Simulation summary

La3TaO7 (P-1) / r2SCAN meta-GGA / m$_{h}$* (4° from c) 4.7 m0 / effective mass of holes at 3° to the ac-plane normal 6.6 m0 / m$_{h}$* (3° from a) 14 m0
RbAgZnTe$_{2}$ (Cmme, #67) / r2SCAN+rVV10 / m*$_{h}$,b 0.44 m0 / m*$_{h}$,a 0.75 m0 / hole eff. mass (c direction) 2.0 m0
Li$_{4}$TcH$_{6}$ (C2/c, #15) / r2SCAN meta-GGA / m$_{h}$* (12° from a) 4.9 m0 / m*$_{h}$,b 9.6 m0 / effective mass of holes at 12° to the ab-plane normal 10 m0
TlBa$_{2}$BiS$_{5}$ (Cmc2$_{1}$, #36) / r2SCAN+rVV10 / m*$_{h}$,a 0.68 m0 / hole eff. mass (c direction) 0.88 m0 / m*$_{h}$,b 3.0 m0
Rb$_{3}$MgH$_{5}$ (I4/mcm, #140) / r2SCAN meta-GGA / in-plane (ab) hole effective mass 1.5 m0 / hole eff. mass (c direction) 1.3 m0
Sr$_{3}$Os$_{2}$O$_{10}$ (C2/m, #12) / r2SCAN meta-GGA / m$_{h}$ at 11° to the (100) plane normal 1.0 m0 / m$_{h}$* (11° from c) 5.8 m0 / m*$_{h}$,b 33 m0
MnIn$_{2}$SnO$_{6}$ (R$\bar{3}$, #148) / r2SCAN+U / in-plane (ab) hole effective mass 9.0 m0 / hole eff. mass (c direction) 43 m0
K$_{2}$Er$_{4}$Cu$_{4}$S$_{9}$ (C2/m, #12) / r2SCAN meta-GGA / m*$_{h}$,b 0.48 m0 / hole mass m$_{h}$ at 10 degrees from [10$\bar{1}$] 2.0 m0 / hole mass m$_{h}$ at 19 degrees from [101] 2.8 m0
Ba$_{2}$SmInSe$_{5}$ (Cmc2$_{1}$, #36) / r2SCAN+rVV10 / m*$_{h}$,b 0.42 m0 / m*$_{h}$,a 2.2 m0 / hole eff. mass (c direction) 2.5 m0
RbKAuAs (Ama2) / r2SCAN+rVV10 / m*$_{h}$,b 1.6 m0 / m*$_{h}$,a 3.3 m0 / hole eff. mass (c direction) 4.3 m0
C4H6B12Cs2I12N2 (C2/m) / r2SCAN+rVV10 / m$_{h}$* (8° from a) 1.8 m0 / m*$_{h}$,b 3.8 m0 / effective mass of holes at 8° to the ab-plane normal 12 m0
SrV(BO$_{3}$)$_{2}$ (P$\bar{1}$, #2) / r2SCAN+U / hole mass m$_{h}$ at 14 degrees from [110] 5.3 m0 / hole mass m$_{h}$ at 10 degrees from [011] 6.7 m0 / hole mass m$_{h}$ at 22 degrees from [101] 28 m0
HfS$_{2}$I$_{2}$ (C2/m, #12) / r2SCAN+rVV10 / m$_{h}$* (9° from a) 1.7 m0 / effective mass of holes at 9° to the ab-plane normal 3.0 m0 / m*$_{h}$,b 6.7 m0
AgMnAsS3 (P4322) / r2SCAN meta-GGA / in-plane (ab) hole effective mass 0.82 m0 / hole eff. mass (c direction) 7.3 m0
NaAc$_{2}$TaO$_{6}$ (P2$_{1}$/c, #14) / r2SCAN meta-GGA / m*$_{h}$,b 3.4 m0 / m$_{h}$* (3° from c) 3.5 m0 / m$_{h}$ at 3° to the (100) plane normal 11 m0
ordered Ge$_{0.1875}$Si$_{0.8125}$ (P1, #1) / r2SCAN meta-GGA / m$_{h}$ at 22° to the (100) plane normal 0.30 m0 / hole mass m$_{h}$ at 8 degrees from [111] 0.32 m0 / hole mass m$_{h}$ at 13 degrees from [1$\bar{1}$1] 0.34 m0
Ba$_{2}$LaPaS$_{6}$ (P2$_{1}$/c, #14) / r2SCAN+rVV10 / m$_{h}$ at 17° to the (100) plane normal 2.8 m0 / m*$_{h}$,b 2.9 m0 / m$_{h}$* (17° from c) 5.5 m0
RbCo(SO4)2 (C2/m) / r2SCAN+U / m$_{h}$* (3° from a) 3.9 m0 / m*$_{h}$,b 5.0 m0 / effective mass of holes at 3° to the ab-plane normal 44 m0
Ag4ClF3 (Pmmn) / r2SCAN meta-GGA / hole eff. mass (c direction) 0.77 m0 / m*$_{h}$,a 0.84 m0 / m*$_{h}$,b 1.0 m0
NaSbSe$_{2}$ (C2/c, #15) / r2SCAN+rVV10 / m$_{h}$* (2° from a) 0.19 m0 / m*$_{h}$,b 0.26 m0 / effective mass of holes at 2° to the ab-plane normal 0.81 m0
Cu2CoSnS4 (I-42m) / r2SCAN meta-GGA / in-plane (ab) hole effective mass 1.1 m0 / hole eff. mass (c direction) 1.0 m0 [observed: hole mass 0.47 m_e (polycrystal, 1.7e+18 carriers per cm³, 298 K, density-of-states mass from Seebeck and Hall data)]
NaMg2AlS4 (I-42m) / r2SCAN meta-GGA / in-plane (ab) hole effective mass 2.9 m0 / hole eff. mass (c direction) 3.7 m0
Al₃F₁₂K₂Rb (#166) / r2SCAN meta-GGA / in-plane (ab) hole effective mass 11 m0 / hole eff. mass (c direction) 16 m0
CuMg2Ta2O8 (C2/c) / r2SCAN meta-GGA / m$_{h}$* (2° from c) 9.4 m0 / m*$_{h}$,b 10 m0
SrLaMnFeO$_{6}$ (Cm, #8) / r2SCAN+U / m*$_{h}$,b 0.61 m0 / m$_{h}$* (3° from c) 0.63 m0 / m$_{h}$ at 3° to the (100) plane normal 1.4 m0
CsK$_{2}$CuO$_{2}$ (Pnnm, #58) / r2SCAN meta-GGA / m*$_{h}$,a 9.0 m0 / hole eff. mass (c direction) 12 m0 / m*$_{h}$,b 18 m0
manganese tetrafluoride (MnF$_{4}$) (C2/c, #15) / r2SCAN+U+rVV10 / m$_{h}$ at 16° to the (100) plane normal 8.7 m0 / m*$_{h}$,b 18 m0
Tl2Ti4O9 (C2/m) / r2SCAN meta-GGA / m*$_{h}$,b 1.6 m0 / m$_{h}$ at 20° to the (100) plane normal 15 m0 / m$_{h}$* (20° from c) 36 m0
CdSbCl (Ima2, #46) / r2SCAN+rVV10 / hole eff. mass (c direction) 0.14 m0 / m*$_{h}$,b 0.31 m0 / m*$_{h}$,a 1.8 m0
LaCuPCl (R-3m) / r2SCAN+rVV10 / in-plane (ab) hole effective mass 2.5 m0 / hole eff. mass (c direction) 49 m0
Li$_{4}$Sc$_{3}$SbS$_{8}$ (R$\bar{3}$m, #166) / r2SCAN meta-GGA / in-plane (ab) hole effective mass 0.58 m0 / hole eff. mass (c direction) 1.4 m0
SrAgF$_{4}$ (C2/m, #12) / r2SCAN meta-GGA / effective mass of holes at 19° to the ab-plane normal 9.1 m0 / m*$_{h}$,b 24 m0 / m$_{h}$* (19° from a) 47 m0